Calculated properties

crystal  symmetry  system  method  remark  result  expt.
K2CaMgAs2  P-4m2  Sn substituting for As, 1 in 8  DFT-LDA  -  calculated max. energy gap near E_F 0.336 eV; calculated ε(lowest unoccupied) − ε(highest occupied) 0.000 eV  -
Sn₂Ge₄SeTe₅  Pm  neutral V_Te (site 3 of 5), 24-atom host supercell  r²SCANh  doubtful  calculated max. energy gap near E_F 0.423 eV; calculated ε(lowest unoccupied) − ε(highest occupied) 0.423 eV  -
Sr4BiBr5  C2/m  neutral Br vacancy (site 3 of 3), 30-atom cell  r²SCAN+D4  -  calculated max. energy gap near E_F 0.645 eV; calculated ε(lowest unoccupied) − ε(highest occupied) 0.645 eV  -
α-NiMoO4  C2/m  Cd substituting for Ni (site 1 of 2), 1 in 4  WC  -  calculated max. energy gap near E_F 1.063 eV; calculated ε(lowest unoccupied) − ε(highest occupied) 1.063 eV  undoped NiMoO4 (C2/m): band gap 2.2 eV
ST12 Ge  -  -  HSE06 hybrid DFT  -  calculated max. energy gap near E_F 0.921 eV; calculated ε(lowest unoccupied) − ε(highest occupied) 0.921 eV  -
Cu₂BaO₂  I4₁/amd  Ag_Cu, 1 out of 12  DFT (PBEsol)  -  calculated max. energy gap near E_F 1.307 eV; calculated ε(lowest unoccupied) − ε(highest occupied) 1.307 eV  -
Pt₂PdCdO₆  Cmmm  Hg_Cd, 1 out of 4  HSE06 hybrid DFT  -  calculated max. energy gap near E_F 1.952 eV; calculated ε(lowest unoccupied) − ε(highest occupied) 1.952 eV  -
CdMg₃S₂Se₂  Cmm2  neutral Se_S, 32-atom host supercell  HSE06 hybrid DFT  -  calculated max. energy gap near E_F 3.192 eV; calculated ε(lowest unoccupied) − ε(highest occupied) 3.192 eV  -
LuNa₃Cl₆  R-3  neutral Lu_Na (site 1 of 2), 30-atom host supercell  HSE06 hybrid DFT  -  calculated max. energy gap near E_F 6.277 eV; calculated ε(lowest unoccupied) − ε(highest occupied) 0.000 eV; net spin magnetic moment per cell 2 Bohr magnetons; highest spin moment of any atom 0.663 Bohr magnetons  -
Li6UO6  R-3m  Na substituting for Li, 8.33% Na  PBEsol0  -  calculated max. energy gap near E_F 4.989 eV; calculated ε(lowest unoccupied) − ε(highest occupied) 4.989 eV  -
CoSb2-type IrN₂  -  Pt_Ir, 1 out of 12  GW (G₀W₀@HSE06)  doubtful  calculated max. energy gap near E_F 0.679 eV; calculated ε(lowest unoccupied) − ε(highest occupied) 0.679 eV  -
Zr₃Si₃N₈  R3  C_N (next to 3 Zr), 1 out of 16  B3LYP  doubtful  calculated max. energy gap near E_F 1.798 eV  -
Pd2P2O7  C2/c  -  r2SCAN meta-GGA  -  calculated max. energy gap near E_F 1.166 eV; calculated ε(lowest unoccupied) − ε(highest occupied) 1.166 eV  -
LiSbS₂  R-3  neutral V_S (5-fold site), 48-atom host supercell  HISS  -  calculated max. energy gap near E_F 1.422 eV; calculated ε(lowest unoccupied) − ε(highest occupied) 1.422 eV  -
Zn4SSe3  Cm  neutral Zn vacancy (site 2 of 4), 32-atom cell  HSE06 hybrid DFT  -  calculated max. energy gap near E_F 2.499 eV; calculated ε(lowest unoccupied) − ε(highest occupied) 0.000 eV  -
GeSiCSn  I2₁2₁2₁  -  HSE06 hybrid DFT  -  calculated max. energy gap near E_F 0.987 eV; calculated ε(lowest unoccupied) − ε(highest occupied) 0.987 eV  -
PtTeCl2  P21/m  -  HSE06 hybrid DFT  -  calculated max. energy gap near E_F 2.172 eV; calculated ε(lowest unoccupied) − ε(highest occupied) 2.172 eV  -
Ag₂O₃  Fdd2  Mo_Ag, 1 out of 12  r2SCAN meta-GGA  -  calculated max. energy gap near E_F 0.368 eV; calculated ε(lowest unoccupied) − ε(highest occupied) 0.000 eV  -
Ag2GeS3  Cm  Te substituting for S (next to 2 Ag and 2 Ge), 1 in 18  HSE06 hybrid DFT  -  calculated max. energy gap near E_F 1.597 eV; calculated ε(lowest unoccupied) − ε(highest occupied) 1.597 eV  undoped Ag2GeS3 (Cmc21): band gap 2.04 eV (powder, UV-vis diffuse reflectance)
MoLa₆O₁₂  R-3  -  optB86b-vdW  -  calculated max. energy gap near E_F 2.679 eV; calculated ε(lowest unoccupied) − ε(highest occupied) 2.679 eV  -
Ag2ZnSnS3Te  P1  Cl substituting for Te, 1 in 5  HSE06 hybrid DFT  -  calculated max. energy gap near E_F 0.875 eV; net spin magnetic moment per cell 1 Bohr magnetons; highest spin moment of any atom 0.183 Bohr magnetons  -
NaSeAsS  Cc  Rb_Na, 1 out of 8  HSE06 hybrid DFT  -  calculated max. energy gap near E_F 1.799 eV; calculated ε(lowest unoccupied) − ε(highest occupied) 1.799 eV  -
stannite ZnCu₂GeS₄  I-42m  P_Cu, 1 out of 10  DD-RSH-CAM  -  calculated max. energy gap near E_F 1.605 eV; calculated ε(lowest unoccupied) − ε(highest occupied) 1.605 eV  undoped ZnCu2GeS4 (stannite, I-42m): band gap 2.25 eV (300 K, direct)
Zn₅CdS₂Se₄  P1  As_Se (site 2 of 4), 1 out of 8  TASK  doubtful: the moment doesn't fit the electron count, so bands are partly filled on this k-mesh  calculated max. energy gap near E_F 2.427 eV; calculated ε(lowest unoccupied) − ε(highest occupied) 0.000 eV  -